Computed values

At the MACE-MPA-0 (machine-learned potential) level, Sc2RhPt (space group P4/mmm, tetragonal) shows an elastic constant C44 of 55.22 GPa, a Poisson's ratio (Hill average) of 0.347, a longitudinal speed of sound in a polycrystal of 4.602 km/s, a transverse speed of sound in a polycrystal of 2.229 km/s and an elastic Debye temperature of 288.3 K.
At the TASK level, BSi2As (space group I-42d, tetragonal) shows a hole mass (harmonic mean over directions) of 0.244 m_e.
According to PET-OMat-S (machine-learned potential), MgPd2Cd3 (space group P6/mmm, hexagonal) has an elastic constant C44 of 30.43 GPa, a Poisson's ratio (Hill average) of 0.404, a longitudinal speed of sound in a polycrystal of 3.453 km/s, a transverse speed of sound in a polycrystal of 1.386 km/s and an elastic Debye temperature of 169.3 K.
According to vdW-DF3-opt1, K2AgSb (space group Cmcm, orthorhombic) (uniaxial strain ε = -1.5% along [100]) has an energy relative to the unstrained cell of 1.039 meV/atom and a uniaxial stress, positive in tension of -0.627 GPa.
At the DFT-PBEsol level, RaZrO3 (space group Pm-3m, cubic) shows a mean electronic relative permittivity of 5.019, a long-wavelength refractive index (mean over directions) of 2.240 and a birefringence (extraordinary less ordinary index) of 0.000.
At the rSCAN level, Ti2PtCuIn2 (space group P-6m2, hexagonal) shows a density of states within about 0.2 eV of the Fermi level of 0.756 states/eV per atom.
At the DFT-PBEsol level, Y2Sc2CSn2 (space group I4/mmm, tetragonal) shows a volume of 22.3 Å³ per atom.
According to HSE03, BP (space group R-3m, rhombohedral) has a theoretical band gap of 1.32 eV. Experimentally, BP (F-43m) has a band gap of 2.0 eV (298 K).
According to DFT-r2SCAN, KCa2InI6 (space group R3, rhombohedral) has a volume of 43.9 Å³ per atom.
According to r²SCAN+SOC, Hf2ScN (space group P63/mmc, hexagonal) has a density of states within about 0.2 eV of the Fermi level of 0.771 states/eV per atom.
According to DFT-PBEsol, SnSiO4 (space group P2/c, monoclinic) has an energy of formation of -2.20 eV per atom.
According to PET-MAD-S 1.6+D3(BJ) (machine-learned potential), SiP (space group C2/m, monoclinic) (uniaxial strain ε = +1.5% along [010]) (remark: without LO-TO splitting) has a top optical phonon of 523 cm⁻¹. In experiments on unstrained SiP (Cmc21), the highest zone-centre phonon is 554 cm⁻¹ (polarised Raman).
At the AM05 level, CaMg3C8 (space group Immm, orthorhombic) (remark: doubtful: it includes the strain energy of another functional's geometry) shows an energy of mixing from MgC2 and CaC2 in the P42/mnm structure of 30.08 meV/atom.
At the DFT-PBEsol level, Cr5Al (space group P4/mmm, tetragonal) (remark: doubtful) shows a lowest optical phonon at the zone centre (negative if imaginary) of 143.3 cm⁻¹.
According to DFT-PBEsol, MgZnZr2Rh2 (space group Imma, orthorhombic) has a bulk modulus of 124 GPa.
At the DFT-r2SCAN level, MnHg3Se4 (space group P-42m, tetragonal) shows a volume of 28.3 Å³ per atom.
At the HISS level, La2AgAl7 (space group P4mm, tetragonal) (remark: without LO-TO splitting) shows a top optical phonon of 403 cm⁻¹.
According to DFT-r2SCAN, MgHg3O4 (space group Cmmm, orthorhombic) has an energy of formation of -0.86 eV per atom.
According to r²SCAN+D4, Cd2ZnS2Te (space group P3m1, trigonal) (remark: doubtful: so small a gap may close between the k-points) has a theoretical band gap of 0.07 eV.
According to GW (G0W0 from HSE06), MgZnC4N4S4 (space group I-4, tetragonal) has a theoretical band gap of 7.01 eV.
At the r²SCAN+D3(BJ) level, V2HfWS8 (space group Pmm2, orthorhombic) (cell parameters taken from V2TiWS8) (remark: without LO-TO splitting) shows a top optical phonon of 422 cm⁻¹.
According to DFT-HSE06, Cu2HgGeTe2SSe (space group Cm, monoclinic) (uniaxial strain ε = -1.2% along [001]) has a volume of 25.1 Å³ per atom.
At the SevenNet-l3i5+D3(BJ) (machine-learned potential) level, MgCdZnSe3 (space group R3m) (remark: without LO-TO splitting) shows a top optical phonon of 283 cm⁻¹.
At the r²SCAN+D3(BJ)-ATM level, BeO2 (space group Pa-3) (+2% biaxial strain in the (001) plane, other dimensions held) shows an energy relative to the unstrained cell of 7.702 meV/atom and a mean in-plane stress, positive in tension of 8.991 GPa.
At the DFT-HSE06 level, Rh7Ga (space group Fm-3m, cubic) (uniaxial strain ε = +2.4% along [001]) shows a theoretical band gap of 0.00 eV.
According to PET-OMAD-S+D3(BJ) (machine-learned potential), Ba3Mg2As4 (space group C2/m) (at 1.5 GPa) has a lowest optical phonon at the zone centre (negative if imaginary) of 75.12 cm⁻¹.
According to vdW-DF2, Sc4Te3 (space group R-3m, rhombohedral) has a volume of 28.3 Å³ per atom.
According to DFT-r2SCAN, Ga3BN2P2 (space group Pm, monoclinic) has a lattice constant a of 5.542 Å, a lattice constant b of 3.329 Å, a lattice constant c of 5.896 Å, a density of 4.732 g/cm³, a mean distance to the nearest neighbour of 1.886 Å and a β of the conventional cell of 90.09 °.
According to DFT-PBEsol, BiSO (space group I4/mmm, tetragonal) has a lowest optical phonon at the zone centre (negative if imaginary) of 59.65 cm⁻¹.
At the MS-PBEl level, FeAlGe (space group P4/nmm, tetragonal) ([110]–[001] shear strain: +4.5%) shows a theoretical band gap of 0.00 eV.
According to PET-OMat-S (machine-learned potential), NbAu4 (space group I4/m, tetragonal) has a lowest optical phonon at the zone centre (negative if imaginary) of 68.87 cm⁻¹.
According to DFT-r2SCAN, ZnCuP (space group P-62m, hexagonal) has a volume of 14.0 Å³ per atom.